lead lanthanum niobium oxide Pb<sub>2</sub>LaNbO<sub>6</sub> (Pmm2), -2% [001] uniaxial strain / MACE-MPA-0 (machine-learned potential) / volume 18 Å³/atom
SrCu2As2 (P-3m1) / r2SCAN / formation energy -0.5 eV/atom
mercury(II) sulfide (P6<sub>3</sub>mc), biaxially strained by +1.5% in the (0001) plane / PET-MAD-S 1.6 (machine-learned potential) / volume 27 Å³/atom; vs measured: unstrained HgS (F-43m): volume 25.05 Å³/atom (diffraction)
MnFeNi<sub>6</sub> intermetallic (P4/mmm), biaxially strained by +1% in the (001) plane / MEAM (force field) / volume 11 Å³/atom
platinum disulphide (P-3m1) / PET-MAD-S 1.6+D3(BJ) (machine-learned potential) (remark: doubtful: it relaxed to a cell whose proportions differ from the given one's by over 8%) / lowest optical phonon at the zone centre (negative if imaginary) 304.9 cm⁻¹
Nb2WMoS8 (Pmm2), +2% biaxial strain in the (010) plane / r2SCAN+rVV10 / longest distance from Mo to its first shell of neighbours 2.455 Å / strain normal to the (010) plane -1.117 %
Cs2 Nb1 O6 Sb1 (P4/mmm) / PBEsol / formation energy -1.9 eV/atom
S1 Se1 Sn1, 2D slab, +2.4% uniaxial strain along the shortest lattice vector / r2SCAN / hole mass (harmonic mean over directions) 0.406 m_e / energy relative to the unstrained cell 4.570 meV/atom / uniaxial stress, positive in tension 1.481 N/m
CaSc2NbO6 (R32) / SevenNet-l3i5 (machine-learned potential) / lowest optical phonon at the zone centre (negative if imaginary) -224.4 cm⁻¹
calcium lead hafnium oxide CaPbHf<sub>2</sub>O<sub>6</sub> (P4/mmm) / PW91 (remark: doubtful) / hole mass (harmonic mean over directions) 1.867 m_e
ordered Si<sub>0.5</sub>Ge<sub>0.5</sub> (P3m1), +2.25% [1-100]/[0001] shear strain / GW (G₀W₀@PBE) / calculated smallest direct gap 1.107 eV
Mg2 O2 P1 Y1 (I4/mmm) / LDA / calculated band gap 0.0 eV
magnesium tin oxide Mg<sub>3</sub>Sn<sub>2</sub>O<sub>5</sub> (I4/mmm) / PBE / mean electron effective mass 0.30 m_e
Ge1 O2 Pb1 (P4mm) / LAK / hole mass (harmonic mean over directions) 1.566 m_e
Cd3 Hg3 Se2 Te4 (P3m1) / HSE06 / calculated band gap 0.4 eV
barium strontium titanium oxide Ba<sub>2</sub>SrTi<sub>3</sub>O<sub>9</sub> (P4mm), biaxially strained by -2.4% in the (001) plane / HSE06 / calculated smallest direct gap 4.062 eV
Be1 P1 S4 Y3 (P-43m), -4.5% biaxial strain parallel to (001), zero out-of-plane strain / PBE0@PBE / calculated smallest direct gap 3.110 eV
B1 In1 P2 (P3m1) / PET-OMat-S (machine-learned potential) / lowest optical phonon at the zone centre (negative if imaginary) 97.98 cm⁻¹
paraelectric LiNbO3 (R-3c), +1% biaxial strain in the (11-20) plane / PBE / volume 11 Å³/atom; vs measured: unstrained LiNbO3 (R-3c): volume 10.29 Å³/atom (diffraction)
InN (F-43m), -1.5% uniaxial strain along [110] / GFN1-xTB (tight binding) / lowest optical phonon at the zone centre (negative if imaginary) 426.1 cm⁻¹
Ta<sub>2</sub>W<sub>3</sub> intermetallic (Fmmm) / RPBE / density of states within about 0.2 eV of the Fermi level 0.567 states/eV per atom
WMo2VS8 (Pmm2), -2.25% biaxial strain in the (100) plane / PBE+D3(BJ) / density of states within about 0.4 eV of the Fermi level 0.243 states/eV per atom / energy relative to the unstrained cell 9.342 meV/atom / mean in-plane stress, positive in tension -3.857 GPa
Sc2BiAlO6 (R3) / PBE / elastic Debye temperature 484.3 K
InYAl2N4 (Pm) / PET-OMat-S (machine-learned potential) / formation energy -1.0 eV/atom
ordered Ba<sub>0.5</sub>Ca<sub>0.5</sub>ZrO<sub>3</sub> (Pm) / LDA / mean electron effective mass 0.55 m_e
S2 Se2 V1 Zr1 (P-3m1), +3% biaxial strain parallel to (0001), zero out-of-plane strain / PBE+D3(BJ) / net magnetic moment 0.2 μB/atom
tin copper oxide SnCuO<sub>2</sub> (P4mm) / rev-vdW-DF2 (remark: doubtful) / density of states within about 0.2 eV of the Fermi level 0.300 states/eV per atom
barium chromium oxide BaCr<sub>4</sub>O<sub>9</sub> (P-6c2) / PBE+U / volume 15 Å³/atom
CaMg<sub>2</sub>Bi<sub>2</sub> intermetallic (P-3m1) / WC / hole mass (harmonic mean over directions) 0.094 m_e; vs measured: hole mass 0.46 m_e (single crystal, density-of-states mass from room-temperature Seebeck and Hall data)
SbGa2As3 (P3m1) / PET-OMAD-S (machine-learned potential) / volume 26 Å³/atom
wurtzite GaN (P63mc), +2.4% biaxial strain in the (10-10) plane / GFN1-xTB (tight binding) / lowest optical phonon at the zone centre (negative if imaginary) 98.44 cm⁻¹
ordered Hf<sub>0.5</sub>Zr<sub>0.5</sub>O<sub>2</sub> (I4<sub>1</sub>/a) / PET-MAD-S 1.6 (machine-learned potential) / energy relative to the Pc structure 15.93 meV/atom